Au-Ni compound Au₇Ni₂ (P-31m) by EAM (force field) => volume per atom 15.8 A^3/atom
trititanium aluminide (Pm-3n) by DFT-HSE06 => volume per atom 16.6 A^3/atom; vs measured: Ti3Al (P63/mmc): volume 16.72 Å³/atom (300 K, diffraction)
SbAsTe₃ (P1) by DFT-r2SCAN => volume per atom 33.6 A^3/atom
Al-W compound AlW₃ (Immm) by MS1 => volume per atom 15.4 A^3/atom
lead indium tin oxide (PbIn₂SnO₆) (R-3), at a pressure of 1.5 GPa by DFT-PBEsol => volume per atom 15.5 A^3/atom
Au-In-Sn compound Au₂InSn (Pm), Pm ordering, 100% unlike pairs by DFT-r2SCAN => volume per atom 23.1 A^3/atom
magnesium cadmium zinc sulfide (Mg₂CdZnS₄) (Cm) by CHGNet 0.3.0 (machine-learned potential) => volume per atom 23.1 A^3/atom
Pu-Rh compound PuRh₃ (Pm-3m), (110)-plane biaxial strain: +1% by MS-B86bl => volume per atom 15.5 A^3/atom; vs measured: unstrained PuRh3 (Pm-3m): volume 16.51 Å³/atom (diffraction)